First-principles data

* Ag1 Au1 Cl6 [No. 149]: r2SCAN V/N 24 A^3/atom
* Ga3Al2Bi3Sb2 [C2]: HSE06 V/N 31 A^3/atom
* strontium aluminum tantalate [No. 148]: r2SCAN V/N 12 A^3/atom
* ordered AgFeSe0.5Te1.5 [No. 5]: HSE06 (remark: not the ground state) V/N 29 A^3/atom
* Cd1 Pd7 [No. 225], +1.2% uniaxial strain along [110]: PBEsol V/N 15 A^3/atom
* Ruddlesden-Popper Ba2SnO4 [I4/mmm]: r2SCAN V/N 16 A^3/atom; vs expt.: volume 16.17 Å³/atom (diffraction)
* Ag1 Na1 S1 [No. 67]: PET-MAD-S 1.6+D3(BJ) (machine-learned potential) (remark: doubtful: it relaxed to a cell whose proportions differ from the given one's by over 8%) V/N 23 A^3/atom
* HfTa3Pd2Si4 [Cm]: HSE06 V/N 15 A^3/atom
* Ge1 Mn2 Pr1 Si1 [No. 107]: SevenNet-0 (machine-learned potential) V/N 17 A^3/atom
* As1 Rh4 Sb3 Se4 [No. 146]: r2SCAN+SOC V/N 20 A^3/atom
* Al1 B1 Ga2 P4 [No. 38]: r2SCAN V/N 18 A^3/atom
* L12 TiPd3, -1.5% biaxial strain in the (111) plane: r2SCAN V/N 14 A^3/atom; vs expt.: unstrained TiPd3 (Pm-3m): volume 13.94 Å³/atom (diffraction)
* Lu1 P2 Ti2 Zr1 [No. 107], +1.5% biaxial strain in the (001) plane: OFR2 V/N 17 A^3/atom
* In1 Ti1 [No. 123]: LDA V/N 18 A^3/atom
* Hf2 Mo1 Ru1 [No. 123]: r2SCAN V/N 17 A^3/atom
* 27R-silicon carbide [No. 160], +3% uniaxial strain along [1-100]: HSE06 V/N 11 A^3/atom; vs expt.: unstrained SiC (27-layer polytype, R3m): volume 10.34 Å³/atom (diffraction)
* ordered Rb0.5Na0.5ZnP [No. 164]: PET-OMat-S (machine-learned potential) V/N 24 A^3/atom
* As1 Mo1 O6 Sr1 [No. 149]: PBEsol+U V/N 13 A^3/atom
* As3 Ba2 In2 P1 Sr1 [No. 8]: PET-MAD-S 1.6 (machine-learned potential) V/N 30 A^3/atom
* Ba1 Ca1 La2 Rh1 [No. 123]: optB88-vdW V/N 37 A^3/atom
* ZrCuSiAs-type LaZnAsO: optB88-vdW+U V/N 19 A^3/atom
* lead diselenide [No. 140], +0.75% biaxial strain in the (001) plane: LDA V/N 25 A^3/atom
* C1 Cr1 Ta1 [No. 156], +1.5% biaxial strain in the (11-20) plane: PBEsol V/N 12 A^3/atom
* tungsten dinitride [No. 227], +1.2% biaxial strain in the (001) plane: PET-OMAD-S (machine-learned potential) V/N 26 A^3/atom; vs expt.: unstrained WN2 (R-3m): volume 13.18 Å³/atom (diffraction)
* Cu1 Mg1 Pd1 Sc1 [No. 216]: BEEF-vdW V/N 17 A^3/atom
* Cd4 Hg2 S4 Se1 Te1 [No. 1], +3% biaxial strain in the (001) plane: Stillinger-Weber (force field) V/N 28 A^3/atom
* AlB3P2As2 [P3m1], -1% biaxial strain in the (0001) plane: PBEsol V/N 14 A^3/atom
* KRbTiF4Cl2 [Cm]: SevenNet-0+D3(BJ) (machine-learned potential) V/N 20 A^3/atom
* Ba1 Cu2 [No. 65]: HSE06 V/N 26 A^3/atom
* wurtzite ZnSe [P63mc], -1.5% biaxial strain in the (10-10) plane: PBEsol V/N 22 A^3/atom; vs expt.: unstrained ZnSe (P63mc): volume 22.39 Å³/atom (diffraction)
* ordered Ge0.125Si0.875 [No. 121], +1% biaxial strain in the (001) plane: PBEsol V/N 21 A^3/atom
* Ga3 N1 P1 Sb1 [No. 156], at 8 GPa: PBEsol V/N 18 A^3/atom